Calculated properties

MoO$_{12}$W$_3$ (Pmm2) by GGA-PBEsol (remark: without LO-TO splitting) → highest Γ-point phonon frequency 1027 cm-1
N$_8$Si$_5$Zr (R-3m) by PET-OMat-S (machine-learned potential) (remark: without LO-TO splitting) → highest Γ-point phonon frequency 908 cm-1
AuLa (Cmcm) by SevenNet-l3i5 (machine-learned potential) (remark: without LO-TO splitting) → highest Γ-point phonon frequency 101 cm-1
C$_2$SiSn (P-4m2) by GGA-PBEsol (remark: without LO-TO splitting) → highest Γ-point phonon frequency 706 cm-1
AlCu$_9$IrPt (Imm2) by MACE-MPA-0 (machine-learned potential) (remark: without LO-TO splitting) → highest Γ-point phonon frequency 267 cm-1
K$_2$NbO$_6$Ta (P4/mmm), uniaxially strained by +2.4% along [001], zero transverse strain by GGA-PBE (remark: without LO-TO splitting) → highest Γ-point phonon frequency 697 cm-1
ZnNiCo4S8 (F-43m) by PET-OMat-S (machine-learned potential) (remark: without LO-TO splitting) → highest Γ-point phonon frequency 397 cm-1
ZrSnO4 (Cmmm) by r²SCAN+rVV10 (remark: without LO-TO splitting) → highest Γ-point phonon frequency 779 cm-1
cristobalite-type boron phosphate (I-4) by AM05 (remark: without LO-TO splitting) → highest Γ-point phonon frequency 1109 cm-1
S$_4$TaW, 2D sheet, both in-plane lattice constants changed by +4.5% by r²SCAN (remark: without LO-TO splitting) → highest Γ-point phonon frequency 395 cm-1
CdMgO$_{10}$Zn$_8$ (P3m1) by GGA-PBEsol (remark: without LO-TO splitting) → highest Γ-point phonon frequency 612 cm-1
GaInSe$_2$ (P-3m1), biaxially strained by +2.4% in the (0001) plane by r²SCAN+rVV10 (remark: without LO-TO splitting) → highest Γ-point phonon frequency 262 cm-1
La$_2$SSe$_2$ (P-6m2) by PET-MAD-S 1.6+D3(BJ) (machine-learned potential) (remark: without LO-TO splitting) → highest Γ-point phonon frequency 314 cm-1
HfS$_4$Zr (P-3m1), uniaxially strained by -2.4% along [1-100], zero transverse strain by PBE+D3(BJ) (remark: without LO-TO splitting) → highest Γ-point phonon frequency 355 cm-1
L21 Cu$_2$InLa, -1.5% [111] uniaxial strain by GGA-PBEsol (remark: without LO-TO splitting) → highest Γ-point phonon frequency 156 cm-1
carbon, 2D sheet, both in-plane lattice constants changed by +3.2% by SCAN (remark: without LO-TO splitting) → highest Γ-point phonon frequency 1405 cm-1
AlW (Cmmm) by r²SCAN (remark: without LO-TO splitting) → highest Γ-point phonon frequency 361 cm-1
AlIn$_3$P$_2$Sb$_2$ (R3m) by GGA-PBE (remark: without LO-TO splitting) → highest Γ-point phonon frequency 323 cm-1
In2AgZn (Fm-3m) by GGA-PBE (remark: without LO-TO splitting) → highest Γ-point phonon frequency 90 cm-1
GeN$_4$SiZn$_2$ (Pc) by PET-OMat-S (machine-learned potential) (remark: without LO-TO splitting) → highest Γ-point phonon frequency 839 cm-1
Hf$_2$O$_6$SnSr (P4/mmm) by GGA-PBEsol (remark: without LO-TO splitting) → highest Γ-point phonon frequency 793 cm-1
GeSi (P-6m2), +0.8% [11-20] uniaxial strain by GFN1-xTB (tight binding) (remark: without LO-TO splitting) → highest Γ-point phonon frequency 432 cm-1 [measured: Si0.5Ge0.5 (diamond-type random alloy, Fd-3m): highest zone-centre phonon = 490 cm⁻¹ (film, 300 K, Raman scattering)]
Ag$_2$AlLi (P4/mmm), biaxially strained by +1% in the (001) plane by MACE-MPA-0 (machine-learned potential) (remark: without LO-TO splitting) → highest Γ-point phonon frequency 328 cm-1
delta-tungsten mononitride (P-6m2) by GGA-PBE (remark: without LO-TO splitting) → highest Γ-point phonon frequency 458 cm-1
CdO$_4$SiZn (Imma) by SevenNet-0 (machine-learned potential) (remark: without LO-TO splitting) → highest Γ-point phonon frequency 708 cm-1
SnGeO4 (P-421m) by GGA-PBEsol (remark: without LO-TO splitting) → highest Γ-point phonon frequency 781 cm-1
LaAgAl3 (I4mm), on the lattice of LaCuAl3 by GGA-PBE (remark: without LO-TO splitting) → highest Γ-point phonon frequency 363 cm-1
platinum diselenide, 2D sheet, in-plane uniaxial ε = +1%, ⊥ shortest lattice translation, other dimensions kept constant by GFN1-xTB (tight binding) (remark: without LO-TO splitting) → highest Γ-point phonon frequency 217 cm-1
GeHf$_2$Sn (P3m1) by PET-OMat-S (machine-learned potential) (remark: without LO-TO splitting) → highest Γ-point phonon frequency 179 cm-1
4H-silicon by GFN1-xTB (tight binding) (remark: without LO-TO splitting) → highest Γ-point phonon frequency 439 cm-1 [measured: Si (diamond cubic, Fd-3m): highest zone-centre phonon = 520 cm⁻¹ (single crystal, micro-Raman)]
AgAuSc2O4 (P-6m2) by GGA-PBEsol (remark: without LO-TO splitting) → highest Γ-point phonon frequency 681 cm-1
cassiterite (tin dioxide), biaxially strained by +0.75% in the (110) plane by GGA-PBEsol (remark: without LO-TO splitting) → highest Γ-point phonon frequency 720 cm-1 [measured: unstrained SnO2 (rutile, P42/mnm): highest zone-centre phonon = 777 cm⁻¹ (single crystal, B2g mode)]